The (010) surface of Sc3P in Pnma (8.3 Å film) was studied in DFT-LDA, where its mean density of states in a window of roughly ±0.2 eV centred on EF equals 1.242 states/eV per atom.
Within r2SCAN+D3(BJ), Cs3Bi2Br9 in P-3m1 is found to have a computed width of the largest electronic gap close to EF of 2.866 eV and a computed ε(lowest unoccupied) − ε(highest occupied) of 2.866 eV. Experimentally, Cs3Bi2Br9 (P-3m1) has an optical gap of 2.84 eV (at the exciton peak, at room temperature, by spectroscopic ellipsometry, on a single crystal).
Within DFT (PBEsol), the (001) surface of CaCo4Sn6 in I-42m (9.3 Å film) is found to have a vacuum work function of 4.6 eV.
Within HSE06 hybrid DFT, Cd₁₀SSe₅Te₄ in P1, No. 1 is found to have a computed width of the largest electronic gap close to EF of 0.962 eV and a computed ε(lowest unoccupied) − ε(highest occupied) of 0.962 eV.
Within r2SCAN meta-GGA, Cu₂SiSe₄ in I4̄2m, No. 121 is found to have an E_f of -0.3 eV atom⁻¹.
Within optB88-vdW, TaMo₂CN₂ (112̄0) in P6̄m2, No. 187 (5.8-Å-thick slab) (remark: doubtful: it includes the strain energy of another functional's geometry) is found to have a specific surface energy of 3.1 J/m².
Within HSE06 hybrid DFT, MgHg₂Se₂S in P1, No. 1 is found to have an average volume per atom of 27 Å³/atom.
ordered MoS₀.₅Se₁.₅ in Pm, No. 6 was studied in rev-vdW-DF2, where its E_f equals -0.7 eV atom⁻¹.
A neutral vacancy on the Sn sublattice (site 2 of 5) in Sn₅Ge₉ in Cm, No. 8 (supercell of 42 atoms) was studied in r2SCAN meta-GGA, where its mean density of states in a window of roughly ±0.4 eV centred on EF equals 0.209 states/eV per atom.
Zr₄CuGa in P4/mcc, No. 124 was studied in optB88-vdW, where its mean density of states in a window of roughly ±0.4 eV centred on EF equals 1.246 states/eV per atom.
Within MACE-MPA-0+D3(BJ) (machine-learned potential), YAgSe2 in P-3m1 is found to have a compression modulus of 67 GPa.
Within GAM, Y₂PdGa in P4/mmm, No. 123 is found to have a mean density of states in a window of roughly ±0.4 eV centred on EF of 0.666 states/eV per atom.